According to HSE06, TlAsO3 (space group R-3, no. 148) has a calculated VBM–CBM gap of 3.38 eV. According to HSE06, GaYGeO5 (space group Pbam, no. 55) has a calculated VBM–CBM gap of 5.26 eV. At the HSE06 level, TaCuTe2 (space group P21/m, no. 11) shows a calculated VBM–CBM gap of 0.00 eV. According to HSE06+D3, bütschliite K2CaC2O6 has a calculated VBM–CBM gap of 6.41 eV. According to r2SCAN+rVV10, AcIn (space group Pm-3m) (no spin) has a calculated VBM–CBM gap of 0.00 eV. According to r2SCAN+rVV10, NiBeF6 (space group R-3, no. 148) has a calculated VBM–CBM gap of 1.73 eV. At the DD-r2SCANH with spin-orbit coupling level, barium orthophosphate (space group R-3m, no. 166) shows a calculated VBM–CBM gap of 8.80 eV. At the HSE06 level, gallium(II) chloride (space group Pnna, no. 52) shows a calculated VBM–CBM gap of 4.84 eV. At the optB86b-vdW level, 1T-tin(IV) selenide shows a calculated VBM–CBM gap of 0.35 eV. Measurements on it find a band gap of 1.31 eV (indirect absorption edge at 5-300 K). According to HSE06, SnAlBaH (space group P3m1, no. 156) has a calculated VBM–CBM gap of 1.07 eV. According to HSE06, CaCN2 (space group R-3m) has a calculated VBM–CBM gap of 4.77 eV. At the DD-r2SCANH with spin-orbit coupling level, cesium tungstate (space group Pnma, no. 62) shows a calculated VBM–CBM gap of 8.52 eV.